cubic elemental ruthenium [Im-3m, no. 229] by DFT (PBE) → electronic DOS in a window of about ±0.2 eV centered on the Fermi energy 1.912 states/eV per atom, mean Fermi velocity ⟨vF⟩ 3.795 10⁵ m/s
YNbO4 [P-4m2] by DFT (PBE) → calculated direct band gap 2.080 eV; vs lab value: YNbO4 (monoclinic fergusonite, C2/c): band gap = 4.55 eV (powder, UV-vis diffuse reflectance)
CsCl-type LiHg, -1.5% [110] uniaxial strain by DFT (PBEsol) → electronic DOS in a window of about ±0.2 eV centered on the Fermi energy 0.300 states/eV per atom, mean Fermi velocity ⟨vF⟩ 12.21 10⁵ m/s, strain energy 0.471 meV atom⁻¹, uniaxial tensile stress (negative in compression) -0.524 GPa
rock-salt strontium monotelluride, +3% (001) biaxial strain by DFT (PBE) → direction-averaged hole mass mh (harmonic mean) 0.366 mₑ, strain energy 15.60 meV atom⁻¹, mean in-plane stress (negative in compression) 2.044 GPa
cubic intermetallic GdPtHgMg [F-43m, no. 216], pressurized to 3 GPa by DFT (PBE) → cell length a 6.920 angstrom, ρ_calc 11.57 g/cc, mean distance to the closest neighbouring atom 2.997 angstrom, minimum first-shell distance around Gd 2.997 angstrom, longest Gd–neighbour distance in the first coordination sphere 2.997 angstrom, volume change -3.375 %
CuSbOS [R3m] by DFT (PBE) → G_VRH 20.43 GPa, VRH Young's modulus 55.90 GPa, single-crystal elastic constant C11 147.2 GPa, single-crystal elastic constant C12 118.3 GPa, single-crystal elastic constant C13 28.97 GPa
ScBi2FeO6 [R3], -1.5% uniaxial strain along [0001] by DFT (PBE) (remark: not the ground state) → maximum local spin moment 4.136 μB
monoclinic Mg5Se2Te3 [C2/m, no. 12] by HSE03 → calculated direct band gap 1.454 eV
K2Se3 [Cmc21] by PBE+D3(BJ) → calculated direct band gap 0.744 eV
rock-salt cadmium(II) telluride by CHGNet 0.3.0 (machine-learned potential) → bulk modulus B0 48 GPa; vs lab value: bulk modulus = 68.7 GPa (6-coordinate, high-pressure phase)
orthorhombic scandium nickel boride (Sc3NiB4) [Immm, no. 71] by DFT (PBE) → net spin moment 0.0 μB per atom
chalcopyrite CGSe, +1% (001) biaxial strain by MACE-MPA-0+D3(BJ) (machine-learned potential) → lowest Γ-point phonon frequency excluding acoustic modes (imaginary reported as negative) 60.98 cm^-1
hexagonal actinium(III) bromide [P63/m, no. 176] by DFT (PBEsol) → εs 9
rhombohedral Zn2SnGeO6 [R3, no. 146], +1.5% (0001) biaxial strain, out-of-plane dimension fixed by DFT (PBE) → electron effective mass m* 0.17 mₑ
orthorhombic tritantalum pentanitride, -1% (001) biaxial strain by DFT (PBEsol) → atomic volume 13 A^3/atom; vs lab value: unstrained Ta3N5 (Cmcm): volume = 12.82 Å³/atom (diffraction)
trigonal NbPBr [P3m1, no. 156] by DFT (PBEsol) → electronic DOS in a window of about ±0.2 eV centered on the Fermi energy 0.882 states/eV per atom
cristobalite-like boron orthophosphate by DFT (PBEsol) → atomic volume 10 A^3/atom; vs lab value: volume = 10.38 Å³/atom (diffraction)
trigonal intermetallic Au3CuSn4 [P-3m1, no. 164], +1.6% [1-100] uniaxial strain by DFT (PBEsol) → atomic volume 22 A^3/atom
monoclinic titanium platinum palladium silicide (Ti2PtPdSi4) [Pm, no. 6] by rVV10 → electronic DOS in a window of about ±0.2 eV centered on the Fermi energy 0.412 states/eV per atom
monoclinic yttrium aluminum oxide (Y3AlO6) [Cm, no. 8], +2.4% (001) biaxial strain by PET-OMAD-S (machine-learned potential) → strain energy 6.113 meV atom⁻¹, mean in-plane stress (negative in compression) 2.322 GPa
cubic perovskite barium zirconium oxide, +2.4% (110) biaxial strain by PET-MAD-S 1.6+D3(BJ) (machine-learned potential) → strain energy 15.86 meV atom⁻¹, mean in-plane stress (negative in compression) 6.870 GPa
ZrWTe8 [P422], +2.4% uniaxial strain along [110] by PET-OMat-S (machine-learned potential) → atomic volume 31 A^3/atom
Si2N2O [Cmc21], +1% biaxial strain in the (001) plane by DFT (PBEsol) (remark: without LO-TO splitting) → highest Γ-point phonon frequency 1042 cm^-1
trigonal indium aluminum antimonide (In2AlSb3) [P3m1, no. 156] by DFT (PBE) → atomic volume 34 A^3/atom
WMo3N4 [P-6m2], +3% biaxial strain in the (0001) plane by MACE-MPA-0 (machine-learned potential) → strain energy 41.08 meV atom⁻¹, mean in-plane stress (negative in compression) 20.18 GPa
tetragonal intermetallic W3Nb2 [I4/mmm, no. 139] by PET-OMAD-S (machine-learned potential) → lowest Γ-point phonon frequency excluding acoustic modes (imaginary reported as negative) 96.91 cm^-1
tetragonal lithium tantalum niobium oxide (Li2TaNbO6) [P4/m, no. 83] by RPBE → electron effective mass m* 0.47 mₑ
BaSrHf2O6 [R3m] by DFT (PBEsol) (remark: without LO-TO splitting) → highest Γ-point phonon frequency 837 cm^-1
2H-molybdenum(IV) selenide [P63/mmc, no. 194], pressurized to 1 GPa by B3PW91 → calculated band gap 1.7 eV; vs lab value: MoSe2 (2H, P63/mmc) at ambient pressure: band gap = 1.1 eV (bulk, indirect)
tetragonal La3Ta2N3O4 [I-4m2, no. 119] by r2SCAN meta-GGA → atomic volume 14 A^3/atom
ZnTe [P63mc], +1.5% uniaxial strain along [11-20] by DFT (PBEsol) → atomic volume 28 A^3/atom; vs lab value: unstrained ZnTe (F-43m): volume = 28.08 Å³/atom (diffraction)
V6CoNi [Pm-3], +1% uniaxial strain along [001] by DFT (PBEsol) → ρ_calc 7.182 g/cc, mean distance to the closest neighbouring atom 2.362 angstrom, minimum first-shell distance around Ni 2.569 angstrom, longest Ni–neighbour distance in the first coordination sphere 2.592 angstrom, average transverse strain -0.229 %